DFT results

Formula, Symmetry, System, Theory, Remark, Result, measured
eta-AuSn4, No. 68, +1.6% axial strain along [001] at fixed cross-section, LDA (VWN), -, DOS near EF (about ±0.2 eV) 0.460 states/eV per atom, -
manganese aluminum boride MAB phase, No. 65, -, PBEsol+SOC, -, DOS near EF (about ±0.2 eV) 0.545 states/eV per atom; largest local spin magnetic moment μ_spin 0.421 Bohr magnetons; maximum absolute m_orb over all atomic sites 0.003 Bohr magnetons, "ordered moment = 0.71 μB (for Mn, 1.6 K, neutron powder diffraction)"
rock-salt ZrC, Fm-3m, -2% uniaxial strain along [111], SG4, -, "DOS near EF (about ±0.2 eV) 0.153 states/eV per atom; average vF 5.374 10⁵ m/s; E_strain 6.291 meV/atom; uniaxial stress (+ tensile, − compressive) -7.772 GPa", -
trigonal ZrSnSe3Te, No. 156, in the ZrPtSe3Te lattice, HISS, -, DOS near EF (about ±0.2 eV) 0.095 states/eV per atom, -
Hf4AlB2Te, P-6m2, on the lattice of Hf4AlC2Te, DFT-HSE06, -, DOS near EF (about ±0.2 eV) 0.343 states/eV per atom, -
hexagonal SrPt3Ga2, No. 191, -, SCAN, -, DOS near EF (about ±0.2 eV) 0.248 states/eV per atom, -
L12 Pt3Al, -, (110) plane strained biaxially by +0.8%, r2SCAN-L, -, DOS near EF (about ±0.2 eV) 0.731 states/eV per atom; average vF 3.802 10⁵ m/s; E_strain 2.206 meV/atom; mean biaxial stress (tension positive) 2.947 GPa, -
tetragonal ZrNbMo2Ge2, No. 99, -, DFT-PBEsol, -, "DOS near EF (about ±0.2 eV) 0.643 states/eV per atom; direction-averaged ωp 4.449 eV; bare in-plane plasma frequency ωp,ab 5.012 eV; ωp ∥ c 3.021 eV; directionally averaged resistivity–mean free path product 11.57 10⁻¹⁶ Ω m²; product of resistivity and electron mean free path in the ab plane 9.617 10⁻¹⁶ Ω m²", -
CSi2, C2/m, -, DFT-PBEsol, -, DOS near EF (about ±0.2 eV) 0.216 states/eV per atom, -
rhombohedral SnTi2Se6, No. 148, -, rVV10, -, DOS near EF (about ±0.2 eV) 0.453 states/eV per atom, -
MgSc3O, Pm-3m, -, TM, -, DOS near EF (about ±0.2 eV) 0.537 states/eV per atom, -
La2CuNiSb2, P-6m2, -, DFT-HSE06, -, DOS near EF (about ±0.2 eV) 0.699 states/eV per atom, -
orthorhombic Ba2CuO3, No. 71, -, mBEEF, -, DOS near EF (about ±0.2 eV) 0.119 states/eV per atom, -
ZrNb2Si6, C222, -, r2SCAN+rVV10, -, DOS near EF (about ±0.2 eV) 0.214 states/eV per atom, -
corundum-type vanadium sesquioxide, -, +2.4% axial strain along [0001] at fixed cross-section, DFT-r2SCAN, -, "DOS near EF (about ±0.2 eV) 0.473 states/eV per atom; largest local spin magnetic moment μ_spin 1.672 Bohr magnetons; E_strain 6.181 meV/atom; uniaxial stress (+ tensile, − compressive) 8.449 GPa", unstrained V2O3 (R-3c): ordered moment = 1.2 μB (for V)
trigonal TiSnTaSe6, No. 156, -, vdW-DF-C09, -, DOS near EF (about ±0.2 eV) 0.338 states/eV per atom, -
orthorhombic Ti2HfC3, No. 71, -, rMS-RPBEl, -, DOS near EF (about ±0.2 eV) 0.138 states/eV per atom, -
rhombohedral In3Al2N4As, No. 160, (10-10) plane strained biaxially by -3%, MS-B86bl, -, DOS near EF (about ±0.2 eV) 0.053 states/eV per atom, -
rhombohedral MoRu4Co, No. 146, +1.6% biaxial (0001) strain at constant perpendicular cell length, DFT-r2SCAN, -, DOS near EF (about ±0.2 eV) 1.197 states/eV per atom; E_strain 14.79 meV/atom; mean biaxial stress (tension positive) 10.59 GPa, -
TaMn, Pm-3m, -, DFT-r2SCAN, -, DOS near EF (about ±0.2 eV) 0.219 states/eV per atom; average vF 7.182 10⁵ m/s, -
hexagonal BaNi3Li2, No. 191, in the BaNi3Zn2 lattice, TM, -, DOS near EF (about ±0.2 eV) 0.427 states/eV per atom; largest local spin magnetic moment μ_spin 0.000 Bohr magnetons, -
BaMgGaSn2, I-4m2, -, DFT-PBEsol, -, DOS near EF (about ±0.2 eV) 0.438 states/eV per atom; GH 10.40 GPa; VRH-averaged elastic modulus E 28.78 GPa; elastic tensor component C11 53.85 GPa; elastic tensor component C12 32.11 GPa; elastic tensor component C13 35.98 GPa, -
ZnPd2In, Fm-3m, -, DFT-r2SCAN, -, DOS near EF (about ±0.2 eV) 0.346 states/eV per atom; average vF 10.35 10⁵ m/s, -
tetragonal ZrAg2Au, No. 139, -, DFT-PBEsol, -, DOS near EF (about ±0.2 eV) 0.597 states/eV per atom; average vF 4.159 10⁵ m/s; GH 43.21 GPa; VRH-averaged elastic modulus E 117.8 GPa; elastic tensor component C11 182.8 GPa; elastic tensor component C12 124.2 GPa, -
tetragonal LuAu4, No. 139, -, mBEEF, -, DOS near EF (about ±0.2 eV) 0.395 states/eV per atom, -
tetragonal WMoSn, No. 139, (001) plane strained biaxially by +0.5%, DFT-PBEsol, -, DOS near EF (about ±0.2 eV) 0.350 states/eV per atom; E_strain 0.950 meV/atom; mean biaxial stress (tension positive) 1.618 GPa, -
1T-VTe2, P-3m1, +4.5% shear strain between [1-100] and [11-20], HSE06+D3(BJ), -, DOS near EF (about ±0.2 eV) 0.267 states/eV per atom; spin polarization ratio near the Fermi energy 48.48 %; largest local spin magnetic moment μ_spin 1.643 Bohr magnetons; E_strain -9.054 meV/atom; shear component of the stress tensor -0.546 GPa, -
TaRhNi, P63/mmc, -, DFT-HSE06, doubtful, DOS near EF (about ±0.2 eV) 0.205 states/eV per atom, -
orthorhombic W2Nb, No. 63, (100) plane strained biaxially by +2.4%, DFT-PBEsol, -, DOS near EF (about ±0.2 eV) 0.455 states/eV per atom; E_strain 28.49 meV/atom; mean biaxial stress (tension positive) 11.34 GPa, -
Heusler TiCo2Ga, -, (001) plane strained biaxially by +4.5%, DFT-r2SCAN, -, DOS near EF (about ±0.2 eV) 0.379 states/eV per atom; average vF 3.257 10⁵ m/s; spin polarization ratio near the Fermi energy 77.01 %; largest local spin magnetic moment μ_spin 0.820 Bohr magnetons; E_strain 41.33 meV/atom; mean biaxial stress (tension positive) 11.42 GPa, -
tetragonal LaRu2SiAs, No. 107, 6 GPa, DFT-PBEsol, -, DOS near EF (about ±0.2 eV) 0.438 states/eV per atom, -
hexagonal Y3ZnIn2Al3, No. 189, -, DFT-PBEsol, -, DOS near EF (about ±0.2 eV) 0.433 states/eV per atom; GH 42.88 GPa; VRH-averaged elastic modulus E 108.1 GPa; elastic tensor component C11 119.2 GPa; elastic tensor component C12 50.49 GPa; elastic tensor component C13 55.69 GPa, -